r2SCAN-L run on InAg2Ca (Fm-3m), at p = 6 GPa finished: calculated band gap = 0.00 eV
HISS run on SnPdCa (P4/nmm), cell parameters taken from CaNiSn finished: calculated band gap = 0.00 eV
DFT (r2SCAN) run on half-Heusler TiIrSb (F-43m) finished: calculated band gap = 1.09 eV [measured: optical gap 2.4 eV (diffuse reflectance)]
DFT (r2SCAN) run on Mg2ZnCd3Se6 (P1) finished: calculated band gap = 1.92 eV
RS-DDH run on Ne (Pm-3n) finished: calculated band gap = 20.87 eV [measured: Ne (solid): band gap 21.7 eV (direct)]
hybrid DFT (HSE06) run on Zn4BeSSe4 (R3m) finished: calculated band gap = 2.72 eV
HISS+SOC run on ordered AgIn0.5Ga0.5Se0.5Te1.5 (P1), at p = 2 GPa finished: calculated band gap = 1.41 eV
hybrid DFT (HSE06) run on SnInI2Br (Cm) finished: calculated band gap = 1.91 eV
DFT (LDA) run on ZnNiCoSc3 (I4/mmm) finished: calculated band gap = 0.00 eV
MS-PBEl run on SrRu2GeP (I4mm) finished: calculated band gap = 0.00 eV
hybrid DFT (HSE06) run on ordered Mg0.5Cd0.5S0.5Te0.5 (Pmm2), biaxially strained by -3% in the (001) plane finished: calculated band gap = 1.71 eV
PBE0 run on YBr2Cl (P1) finished: calculated band gap = 5.93 eV
DFT (PBEsol) run on Al2Ga2GeO8 (C2/m) finished: calculated band gap = 3.06 eV
hybrid DFT (HSE06) run on sodium hexafluorotantalate (NaTaF6) (Fm-3m) finished: calculated band gap = 8.60 eV
optB88-vdW run on PtSSe (R-3m), +3.6% shear strain between [1-100] and [0001] finished: calculated band gap = 0.19 eV
rSCAN run on Cu2Ir (P-3m1) finished: calculated band gap = 0.00 eV